{"formula": "B20 FeSi", "xc": "MACE-MPA-0 (machine-learned potential)", "volume [Å3/atom]": 10.7}
{"formula": "Li3FeN2", "sg": "Ibam", "case": "at 8 GPa", "xc": "DFT-PBEsol", "first-shell N bond distance (max.) [Å]": 2.065, "ΔV/V [%]": -6.144}
{"formula": "Bi2GeTe4", "sg": "No. 166", "case": "at p = 8 GPa", "xc": "GFN1-xTB (tight binding)", "volume [Å3/atom]": 25.8, "experimental value": "Bi2GeTe4 (R-3m) at ambient pressure: volume = 29.61 Å³/atom (diffraction)"}
{"formula": "3R-MoS2", "sg": "No. 160", "case": "uniaxial strain ∥ [11-20]: +0.8%", "xc": "PBE+D3(BJ)", "avg. transverse strain εT [%]": -0.180}
{"formula": "NbPI", "sg": "P-6m2", "case": "on the lattice of NbPBr", "xc": "PBE+D3(BJ)", "average DOS within approximately ±0.2 eV of the Fermi level [states/eV per atom]": 0.383}
{"formula": "BO3PPb3", "sg": "No. 194", "xc": "DFT-PBE", "volume [Å3/atom]": 19.2}
{"formula": "scandium indium oxide ScIn3O6", "sg": "No. 146", "case": "(0001) plane strained biaxially by -1.5%", "xc": "DFT-PBEsol", "volume [Å3/atom]": 12.3}
{"formula": "LuO7ScSi2", "sg": "No. 15", "case": "ordered C2 structure with 33% unlike-atom pairs", "xc": "DFT-r2SCAN", "me* [mₑ]": 2.90}